DFT results

1. orthorhombic ordered In<sub>0.5</sub>Ga<sub>0.5</sub>Sb (Pmmn): PBEsol volume 29.7 Å³/atom
2. titanium dioxide-II (Pbcn), under biaxial strain of +1% in the (010) plane: PET-MAD-S 1.6+D3(BJ) (machine-learned potential) volume 10.2 Å³/atom; vs expt.: unstrained TiO2 (P42/mnm): volume = 10.39 Å³/atom (diffraction)
3. CoAl (P63/mmc): PBE volume 12.4 Å³/atom
4. WS3 (P4/nmm), at 1.5 GPa: LDA volume 25.9 Å³/atom
5. orthorhombic Ti<sub>3</sub>VO<sub>8</sub> (Cmmm), under biaxial strain of +1.2% in the (100) plane: MACE-MPA-0 (machine-learned potential) volume 10.8 Å³/atom
6. rhombohedral Ti<sub>3</sub>Mo<sub>3</sub>Co<sub>7</sub> (R3m), under biaxial strain of +0.75% in the (11-20) plane: PBEsol volume 12.4 Å³/atom
7. hexagonal SrPt<sub>5</sub> (P6/mmm): PBE volume 19.1 Å³/atom; vs expt.: volume = 18.35 Å³/atom (diffraction)
8. MnFe2Pd4Ni5 (P4mm), -1.2% biaxial strain in the (110) plane: PBEsol volume 12.1 Å³/atom
9. trigonal Sn<sub>2</sub>GeTe<sub>3</sub> (P-3m1), +1.2% uniaxial deformation along [1-100]: PBEsol volume 29.4 Å³/atom
10. vanadium aluminum carbide MAX phase, +1% uniaxial deformation along [0001]: LDA volume 11.5 Å³/atom
11. Cs3YBr6 (Fm-3m), at 1.5 GPa: PBEsol volume 41.2 Å³/atom
12. tetragonal PbSi<sub>7</sub> (I-42m): GFN1-xTB (tight binding) volume 23.9 Å³/atom
13. tetragonal PtCuAl<sub>4</sub> (P4/mmm), 6 GPa: EAM (force field) volume 16.1 Å³/atom
14. NaHF2 (R-3m), -2.4% uniaxial strain along [0001]: PBE+D3(BJ) volume 12.3 Å³/atom; vs expt.: unstrained NaHF2 (R-3m): volume = 11.98 Å³/atom (diffraction)
15. hexagonal hafnium silicate (P6<sub>3</sub>mc): MACE-MPA-0+D3(BJ) (machine-learned potential) volume 23.3 Å³/atom; vs expt.: HfSiO4 (I41/amd): volume = 10.73 Å³/atom (diffraction)
16. Ca2V2Ta2O9 (P-3c1): PBE+U volume 12.7 Å³/atom
17. trigonal TiNbV<sub>2</sub>N<sub>4</sub> (P3m1), under biaxial strain of -4.5% in the (0001) plane: LDA volume 10.5 Å³/atom
18. monoclinic Y<sub>2</sub>ScGaN<sub>4</sub> (P2/m): r2SCAN volume 12.6 Å³/atom
19. monoclinic Hf<sub>2</sub>TiMoC<sub>4</sub> (C2/m), -1.5% uniaxial deformation along [010]: PBEsol volume 11.0 Å³/atom
20. monoclinic LuInSi<sub>2</sub>O<sub>7</sub> (C2): PBEsol volume 12.3 Å³/atom
21. orthorhombic ordered Sn<sub>0.2</sub>Si<sub>0.8</sub>C (Imm2), under biaxial strain of -1% in the (001) plane: PBEsol volume 11.2 Å³/atom
22. tetragonal MnAs<sub>2</sub>F<sub>12</sub> (I-42d): PBE+U volume 15.3 Å³/atom
23. monoclinic ordered Ga<sub>1.5</sub>Al<sub>0.5</sub>O<sub>3</sub> (Cm): PET-MAD-S 1.6 (machine-learned potential) volume 10.2 Å³/atom
24. tetragonal YAlN<sub>2</sub> (I4<sub>1</sub>/amd): PBE volume 12.0 Å³/atom
25. tetragonal SnZnO<sub>2</sub> (P4mm): PBE+D3(BJ) volume 16.7 Å³/atom
26. orthorhombic ordered PtGe<sub>0.5</sub>Si<sub>0.5</sub> (Pmn2<sub>1</sub>), under biaxial strain of +1.5% in the (001) plane: PBE volume 16.4 Å³/atom
27. orthorhombic InGa<sub>2</sub>Sb<sub>3</sub> (Imm2): r2SCAN volume 30.9 Å³/atom
28. HfZrO4 (Pc), +0.75% biaxial strain in the (100) plane: PBE volume 12.0 Å³/atom
29. ZrSnSe4 (P-3m1), -2% biaxial strain in the (0001) plane: r2SCAN+D3(BJ) volume 25.2 Å³/atom
30. MgZn3O4 (P3m1): MACE-MPA-0+D3(BJ) (machine-learned potential) volume 12.1 Å³/atom
31. BaAl2ZrO6 (Imm2): PBEsol volume 10.9 Å³/atom
32. orthorhombic GeSb<sub>2</sub>Se<sub>2</sub>Te<sub>2</sub> (Imm2): PET-OMAD-S (machine-learned potential) volume 28.4 Å³/atom